Simulation summary

Calculations on tetragonal Tl$_2$AsBi in I$\bar{4}$2d, #122 (under biaxial strain of +1.2% in the (110) plane) with r2SCAN yield a theoretical E$_{gap}$ of 0.00 eV.

With HSE06, we obtain for MoP2 in Cmc21 (at 12 GPa) a theoretical E$_{gap}$ of 0.00 eV. Measurements on MoP2 (orthorhombic Cmc21) at ambient pressure find a band gap of 0 eV (metallic, no gap).

With HSE06, we obtain for tetragonal AgAl$_2$S$_4$ in P$\bar{4}$2m, #111 a theoretical E$_{gap}$ of 0.00 eV.

Calculations on monoclinic AgTiTe$_2$ in Cm, #8 with r2SCAN yield a theoretical E$_{gap}$ of 0.00 eV.

Calculations on rhombohedral Li$_3$MoO$_3$H$_3$ in R3, #146 with r2SCAN yield a theoretical E$_{gap}$ of 3.25 eV.

Calculations on orthorhombic Zr$_2$TiRh$_3$ in Immm, #71 with TM yield a theoretical E$_{gap}$ of 0.00 eV.

Calculations on monoclinic Sr$_3$Mg$_2$P$_4$ in C2/m, #12 (under biaxial strain of +2% in the (100) plane) with PBEsol yield a theoretical E$_{gap}$ of 0.00 eV.

Calculations on SnO2 in C2/m with GW (G₀W₀@r2SCAN) yield a theoretical E$_{gap}$ of 3.17 eV. Experiment gives SnO2 (P42/mnm) a band gap of 3.6 eV (bulk).